Computed values

HgZn3STe3 [R3m] | PBE0-1/3 | calculated band gap Eg 1.71 eV
CaRu2BPb2 [P4/mmm] | r2SCAN | density ρ 9.390 g/cc | mean nearest-neighbour (NN) spacing 2.523 Å | a-axis length 4.250 Å | c 6.535 Å | mean distance between the lead site and the 5 closest atoms 2.808 Å
C₃HfSiTa₃ [No. 160] | SG4 | D(E) averaged from about 0.2 eV below to about 0.2 eV above EF 0.474 states/eV per atom
Rh-Ni-Pt-Al compound RhNiPt₂Al₄ [No. 44], -2.4% uniaxial strain along [010], other dimensions held | HSE06 | calculated band gap Eg 0.00 eV
Fe-In-Sn-Pb compound Fe₆In₂SnPb₃ [No. 44], at 6 GPa | PBEsol (remark: not the ground state) | V/N 17.2 Å³ per atom
NiMn2NbO6 [P1] | CHGNet 0.3.0 (machine-learned potential) | V/N 11.4 Å³ per atom
K2NiF4-type O₄SnSr₂ [No. 139], -1% uniaxial strain along [110] | r2SCAN | calculated minimum direct band gap 3.941 eV; vs experiment: unstrained O4SnSr2 (Cmce): optical gap 4.6 eV (roughly, at an unstated temperature, by optical absorption)
VCo3 [I4/mmm] | RPA@PBEsol (remark: doubtful: it includes the strain energy of another functional's geometry) | formation energy from the elements -0.04 eV per atom
LaRuAuGa2 [P4/nmm] | PBEsol | formation energy from the elements -0.51 eV per atom
Ca₂Sb₂SeSr₂ [No. 139], on the lattice of Ba2Ca2Sb2Se | LDA | directionally averaged hole effective mass (harmonic mean) 0.210 m0
BBe₂HO₃ [No. 167], +3% biaxial strain in the (0001) plane | mTASK | conduction-band effective mass 3.05 m0
CdBr2, sheet, +2% uniaxial strain in its plane, at right angles to a shortest lattice vector | HSE06 | calculated minimum direct band gap 4.233 eV